First-principles data

r2SCAN meta-GGA predicts that SnCuPdLu [No. 216] (at the lattice parameters of ScPdCuSn) has a lowest optical phonon at the zone centre (negative if imaginary) of 113.0 cm⁻¹.
DFT (PBEsol) gives AlGaSTe2 [Cc] a longitudinal speed of sound in a polycrystal of 3.275 km/s, a transverse speed of sound in a polycrystal of 1.953 km/s and an elastic Debye temperature of 211.4 K.
Experiment gives AgInO2 (R-3m) a volume of 14.63 Å³/atom (diffraction). r2SCAN meta-GGA gives 3R-silver indium oxide a volume of 15 Å³/atom.
r2SCAN+D3(BJ) predicts that zinc-blende beryllium selenide has a static dielectric constant of 7.
PBEsol+DMFT predicts that Ru2TiCN2 [No. 8] (at the lattice parameters of TiMo2CN2) has a largest lasting moment of a d shell in the paramagnet of 0.180 μB, a largest instantaneous moment of a d shell of 1.606 μB and a mass enhancement of the quasiparticles of 1.163.
HSE06 hybrid DFT predicts that LaAsS2 [No. 8] has a calculated band gap of 1.3 eV.
LAK predicts that MoY3O6 [No. 148] has a largest spin moment on one atom of 2.516 μB.
Experimentally, unstrained AgGaS2 (I-42d) has a volume of 21.15 Å³/atom (diffraction). WC gives tetragonal silver thiogallate (-1.5% uniaxial deformation along [001]) a volume of 21 Å³/atom.